Computed values

PET-OMAD-S (machine-learned potential) run on Sc₄Pt₂CuCd (C2/m) finished: V/N = 17.8 Å³/atom
LDA run on KTlI₂ (R3̄m) finished: V/N = 39.2 Å³/atom
r²SCAN run on Y4Ni3Ga (Pmm2) finished: V/N = 20.9 Å³/atom
rigid-ion Morse (force field) run on tetragonal SrZrO₃ (I4/mcm) finished: V/N = 14.1 Å³/atom; vs expt.: SrZrO3 (Pnma): volume = 13.79 Å³/atom (diffraction)
HSE run on Zr₄Ru₃Rh (Amm2) finished: V/N = 17.5 Å³/atom
GGA-PBEsol run on ZnIn4Sb4Se (Cm) finished: V/N = 32.5 Å³/atom
rVV10 run on B2 USb finished: V/N = 27.0 Å³/atom; vs expt.: USb (Fm-3m): volume = 29.45 Å³/atom (diffraction)
MACE-MPA-0 (machine-learned potential) run on Ru₃Rh (Imm2) finished: V/N = 13.9 Å³/atom